Simulation summary

According to PBE+D3(BJ), Hf3S4Se2 (P-3m1, #164) (-1% biaxial strain in the (0001) plane) has a volume of 22.1 Å³ per atom. According to PBE+D3(BJ), Bi8Te9 (R-3m, #166) has a volume of 33.5 Å³ per atom. In the lab, it shows a volume of 34.02 Å³/atom (diffraction). At the GLLB-SC level, Li2PbHfSe4 (Pmm2, #25) (at 3 GPa) (remark: doubtful) shows a hole mass (harmonic mean over directions) of 0.586 m_e. At the PET-OMat-S (machine-learned potential) level, Sn2Pb3Ge5 (I-4m2, #119) shows a bulk modulus of 40 GPa. At the PBE level, YInB2N4 (Cm, #8) (remark: without LO-TO splitting) shows a highest zone-center phonon of 1243 cm⁻¹. According to WC, Hg4Zn4S5Se3 (Cm, #8) (+1% uniaxial strain along [100]) has an energy relative to the unstrained cell of 0.353 meV/atom and a uniaxial stress, positive in tension of 0.498 GPa. At the PET-OMat-S (machine-learned potential) level, IrPtSi2 (Pmc21, #26) shows a formation energy of -0.72 eV per atom. At the PBE level, MoRu3 (P63/mmc, #194) shows a density of states within about 0.2 eV of the Fermi level of 0.966 states/eV per atom. According to MACE-MPA-0 (machine-learned potential), NaBiTi2O6 (P4/mmm) has a shear modulus (Hill average) of 84.38 GPa, a Young's modulus (Hill average) of 217.4 GPa, an elastic constant C11 of 286.9 GPa, an elastic constant C12 of 95.43 GPa, an elastic constant C13 of 117.0 GPa and an elastic constant C33 of 313.9 GPa. According to PBEsol, CdB4Ga (Pmmm, #47) has a density of states within about 0.2 eV of the Fermi level of 0.239 states/eV per atom. At the LDA level, SnGeO2 (P4/nmm) (-3% biaxial strain in the (001) plane) (remark: without LO-TO splitting) shows a highest zone-center phonon of 581 cm⁻¹. At the r2SCAN level, ordered RuGe0.25Si0.75 (R3, #146) (-1.5% biaxial strain in the (0001) plane) shows an energy relative to the unstrained cell of 8.782 meV/atom and a mean in-plane stress, positive in tension of -7.064 GPa. At the MEAM (force field) level, Co5Pd (Amm2) (+3% biaxial strain in the (001) plane, other dimensions held) shows an energy relative to the unstrained cell of 32.30 meV/atom and a mean in-plane stress, positive in tension of 13.36 GPa. According to PET-MAD-S 1.6 (machine-learned potential), rock-salt HfN (Fm-3m, #225) has a volume of 11.6 Å³ per atom. When HfN (Fm-3m) is measured, the volume is 11.53 Å³/atom (diffraction). At the r2SCAN level, BiP (R3m, #160) shows a volume of 26.1 Å³ per atom. At the SevenNet-0 (machine-learned potential) level, ordered Sn0.25Si0.75 (P-4m2, #115) (+1% biaxial strain in the (110) plane) (remark: without LO-TO splitting) shows a highest zone-center phonon of 410 cm⁻¹. According to PBEsol+U, TaNbO5 (Pmc21, #26) has a volume of 17.3 Å³ per atom. At the PBEsol level, CoNiSi4 (R-3m, #166) (+0.5% uniaxial strain along [1-100]) shows a density of states within about 0.4 eV of the Fermi level of 0.203 states/eV per atom, an energy relative to the unstrained cell of 0.198 meV/atom and a uniaxial stress, positive in tension of 1.085 GPa. According to PBE, FeNi2TeO6 (R3, #146) (+1% biaxial strain in the (0001) plane) (remark: not the ground state) has a mean in-plane stress, positive in tension of 2.908 GPa. At the LDA level, ordered Hf0.5Ti0.5O2 (I-4m2, #119) (at 20 GPa) (remark: doubtful) shows a lowest optical phonon at the zone centre (negative if imaginary) of 74.11 cm⁻¹. At the r2SCAN level, LiAlO2 (P3m1, #156) shows a formation energy of -2.75 eV per atom. As measured, LiAlO2 (P41212) has a formation enthalpy of -1190 kJ/mol (298 K, Kubaschewski's thermochemical tables). At the PBEsol level, K2SeBr6 (Fm-3m, #225) (+0.5% uniaxial strain along [110]) shows a computed band gap of 1.53 eV. According to PW91, VTaGe2 (Pmm2, #25) has a volume of 15.9 Å³ per atom. According to PW91, Zn7S4Se3 (R3m) has an electron effective mass of 0.14 electron masses. At the PBEsol level, MgCd2MnS4 (Pm, #6) (+3.6% shear strain between [100] and [001]) shows a computed band gap of 0.91 eV. At the PBE+U level, MnFeAl4O8 (I-4m2, #119) shows a largest spin moment on one atom of 4.570 μB. At the r2SCAN+rVV10 level, marcasite RuP2 shows a shear modulus (Hill average) of 154.4 GPa, a Young's modulus (Hill average) of 370.3 GPa, a Poisson's ratio (Hill average) of 0.199, a longitudinal speed of sound in a polycrystal of 8.124 km/s and a transverse speed of sound in a polycrystal of 4.979 km/s. At the PBEsol level, SmCe (P4/mmm) shows a density of states within about 0.2 eV of the Fermi level of 5.110 states/eV per atom, a mean Fermi velocity of 1.156 10⁵ m/s, a spin polarisation near the Fermi level of 49.44 % and a largest spin moment on one atom of 5.489 μB. According to HSE06, a 2D form of MgGeI4 (on the lattice of CdGeI4) has a computed smallest direct gap of 3.287 eV. At the r2SCAN level, ordered Sn0.3Si0.7 (R3m, #160) (-2.4% biaxial strain in the (0001) plane) (remark: doubtful: the gap is so narrow that the bands may be crossed or inverted) shows a computed band gap of 0.08 eV. According to WC, BP (P63/mmc, #194) has a density of states within about 0.2 eV of the Fermi level of 0.271 states/eV per atom, a mean Fermi velocity of 10.47 10⁵ m/s and an energy relative to the zinc blende structure of 1146 meV/atom. According to LDA, NiAs-type NiTe (P63/mmc) has a density of states within about 0.2 eV of the Fermi level of 0.611 states/eV per atom and a mean Fermi velocity of 4.976 10⁵ m/s.